First-principles data

In experiments on Co (Fm-3m), the Young's modulus is 199.7 GPa (β (fcc), 298 K) and the C11 is 225 GPa (298 K). In experiments on Co (P63/mmc), the shear modulus is 78 GPa. Calculations on fcc Co with PBE yield a density of states within about 0.2 eV of the Fermi energy of 1.177 states/eV per atom, a mean carrier speed at the Fermi energy of 3.743 10⁵ m/s, a spin polarization around the Fermi energy of -73.62 %, a Voigt–Reuss–Hill shear modulus of 103.3 GPa, an E_Hill of 267.2 GPa and an elastic stiffness constant C11 of 297.4 GPa.

Calculations on WSiC2 (space group P63mc, hexagonal) (-1.5% uniaxial strain parallel to [11-20]) with PBE yield a density of states within about 0.2 eV of the Fermi energy of 0.369 states/eV per atom, a strain energy of 3.112 meV/atom and a longitudinal stress in uniaxial tension (+) or compression (−) of -5.271 GPa.

With PBEsol, we obtain for InCu2AuSn2 (space group I4mm, tetragonal) (constrained to the AgCu2AuSn2 lattice) a density of states within about 0.2 eV of the Fermi energy of 0.314 states/eV per atom.

With PBEsol, we obtain for face-centered cubic Nb a density of states within about 0.2 eV of the Fermi energy of 1.505 states/eV per atom and a mean carrier speed at the Fermi energy of 5.094 10⁵ m/s.

Calculations on CaTaO3 (space group Pm-3m, cubic) (+1.5% uniaxial strain parallel to [110]) with WC yield a density of states within about 0.2 eV of the Fermi energy of 0.228 states/eV per atom.

Calculations on NaCl-type CdTe with WC yield a density of states within about 0.2 eV of the Fermi energy of 0.411 states/eV per atom and a mean carrier speed at the Fermi energy of 5.807 10⁵ m/s.

Calculations on Ta3Zr2NbN3 (space group Cm, monoclinic) (+1% (001) biaxial strain) with PBEsol yield a density of states within about 0.2 eV of the Fermi energy of 0.332 states/eV per atom, a strain energy of 3.794 meV/atom and a mean in-plane normal stress in the tension-positive convention of 4.375 GPa.

With LDA, we obtain for Ni3Cu4 (space group C2/m, monoclinic) (+1.5% uniaxial strain parallel to [010]) (remark: doubtful) a density of states within about 0.2 eV of the Fermi energy of 0.837 states/eV per atom.

With LDA, we obtain for Ta2Nb2AsP3 (space group C2, monoclinic) (-2% uniaxial strain parallel to [100]) (remark: doubtful) a density of states within about 0.2 eV of the Fermi energy of 0.110 states/eV per atom.

Calculations on VSnS4 (space group P2/m, monoclinic) with r2SCAN+D3(BJ)-ATM yield a density of states within about 0.2 eV of the Fermi energy of 0.458 states/eV per atom, a spin polarization around the Fermi energy of 73.29 % and a largest local magnetic moment (spin contribution) of 1.096 μ_B.

Calculations on diamond cubic Sn with SCAN yield a density of states within about 0.2 eV of the Fermi energy of 0.074 states/eV per atom.

Calculations on HfTiMo2C4 (space group C2/m, monoclinic) (-3% uniaxial strain parallel to [010]) with vdW-DF2 yield a density of states within about 0.2 eV of the Fermi energy of 0.283 states/eV per atom.

With WC, we obtain for RbGaCuAs2 (space group P-4m2, tetragonal) (at p = 2 GPa) (remark: doubtful) a density of states within about 0.2 eV of the Fermi energy of 0.198 states/eV per atom.

Calculations on CoRuSn4 (space group P4/mmm) with PBEsol yield a density of states within about 0.2 eV of the Fermi energy of 0.725 states/eV per atom.

Calculations on Mo2CoNiSi2 (space group R-3m, rhombohedral) with LDA yield a density of states within about 0.2 eV of the Fermi energy of 0.668 states/eV per atom.

Calculations on LuTe (space group Fm-3m, cubic) (constrained to the LuSe lattice) with PBEsol yield a density of states within about 0.2 eV of the Fermi energy of 0.431 states/eV per atom and a mean carrier speed at the Fermi energy of 9.574 10⁵ m/s.